Computed values

- Al₂MgO₄ spinel (Fd3̄m): r2SCAN a-axis lattice constant 8.077 angstrom; vs expt.: a = 8.085 Å (spinel)
- chalcopyrite AlAgS₂, single point on the r2SCAN geometry: PBEsol-1/2 calculated Eg (direct) 3.55 eV; vs expt.: band gap 3.13 eV (single crystal, room-temperature gap)